Simulation summary

According to HSE06, CdCoF5 (Immm) (+1.2% shear strain between [010] and [001]) (remark: doubtful: two programs disagree under PBEsol) has a net spin moment of 0.57 μB/atom.
According to r²SCAN, Mn<sub>4</sub>Ni<sub>5</sub> (I4/mmm) (-1.5% biaxial strain in the (001) plane) (remark: not the ground state) has a net spin moment of 2.01 μB/atom.
At the vdW-DF-cx level, BaLaMn<sub>2</sub>S<sub>5</sub> (P4/mmm) (-0.75% biaxial strain in the (001) plane) shows a net spin moment of 0.92 μB/atom.
At the SOGGA level, Ga<sub>4</sub>MnNi<sub>5</sub> (P4/mmm) (at 20 GPa) shows a net spin moment of 0.39 μB/atom.
According to MS-B86bl, CePd2Zn3 (P6/mmm) has a net spin moment of 0.20 μB/atom.
According to PBEsol, Cu<sub>3</sub>Mo (Pm-3n) has a net spin moment of 0.67 μB/atom.
According to vdW-DF2, CoAu7 (I4/mmm) (remark: not the ground state) has a net spin moment of 0.20 μB/atom.
According to LDA+U, O<sub>10</sub>RhSi<sub>4</sub> (P4/ncc) has a net spin moment of 0.20 μB/atom.
According to HLE17, NbS<sub>2</sub>Se<sub>4</sub>V<sub>2</sub> (P3m1) (spins ferromagnetic) (remark: doubtful) has a net spin moment of 0.12 μB/atom.
According to r²SCAN, AlMn<sub>2</sub>Zn (P4/mmm) has a net spin moment of 1.48 μB/atom.
According to HSE06, CrO<sub>4</sub>S (C2/c) has a net spin moment of 0.67 μB/atom.
According to PBEsol, wolframite-type iron(III) niobate (-2% biaxial strain in the (001) plane) has a net spin moment of 0.83 μB/atom.
According to LDA, CoIr<sub>2</sub>Ru (Pmmm) (spins up-up-down) has a net spin moment of 0.00 μB/atom.
At the MS0 level, LuMn<sub>2</sub>Sn<sub>2</sub> (I4/mmm) (remark: not the ground state) shows a net spin moment of 0.00 μB/atom.
According to r²SCAN, Cr<sub>2</sub>Ir<sub>3</sub>Pt<sub>3</sub> (Fmmm) (on the lattice of Cr2Co3Ir3) has a net spin moment of 0.54 μB/atom.
At the HSE06 level, Mn<sub>3</sub>Sn (P6<sub>3</sub>/mmc) (+3.6% shear strain between [0001] and [1-100]) shows a net spin moment of 2.64 μB/atom.
At the PBEsol+SOC level, CrRh<sub>2</sub>Zr (Pmmm) shows a net spin moment of 0.00 μB/atom.
According to WC, Au<sub>2</sub>Mo (P6/mmm) has a net spin moment of 0.02 μB/atom.
According to optB86b-vdW, SnReS₄ (No. 12) (at 4 GPa) has a net spin moment of 0.00 μB/atom.
According to rev-vdW-DF2, S<sub>8</sub>TiVZr<sub>2</sub> (P-3m1) has a net spin moment of 0.08 μB/atom.
At the r²SCAN level, Co<sub>5</sub>Ni<sub>3</sub> (Cmmm) (+1.5% uniaxial strain along [100]) shows a net spin moment of 1.40 μB/atom.
According to HISS, CCr<sub>2</sub>GeLaSi (P4mm) has a net spin moment of 0.77 μB/atom.
At the TASK level, Cr3AgSe8 (C2/m) shows a net spin moment of 0.31 μB/atom.
According to PBEsol, B19 AuTi (Pmma) (+0.75% uniaxial strain along [010]) has a net spin moment of 0.27 μB/atom.
According to HSE06, Pt<sub>3</sub>V (I4/mmm) (on the lattice of VAg3) has a net spin moment of 0.34 μB/atom. As measured, unstrained Pt3V (I4/mmm) has a saturation moment per atom of 0.025 μB (4.2 K, high-field magnetization to 150 kOe).
At the r²SCAN level, MgMnSe2 (P-4m2) (at 3 GPa) shows a net spin moment of 1.25 μB/atom.
According to PBEsol, C<sub>2</sub>Cr<sub>3</sub>N<sub>5</sub>Ti<sub>4</sub> (R3m) has a net spin moment of 0.37 μB/atom.
At the HSE06 level, SnZrVTe6 (Cm) shows a net spin moment of 0.19 μB/atom.
According to r²SCAN, Co<sub>21</sub>NiPt<sub>2</sub> (Immm) (at 3 GPa) has a net spin moment of 1.70 μB/atom.
According to rev-vdW-DF2, MoTe<sub>6</sub>V<sub>2</sub> (P-6m2) has a net spin moment of 0.19 μB/atom.
At the r2SCAN-L level, FeMnPtTi (Pmmm) shows a net spin moment of 1.15 μB/atom.
At the HSE06 level, Fe<sub>12</sub>Mn<sub>3</sub>Ni (Pm-3m) shows a net spin moment of 2.94 μB/atom.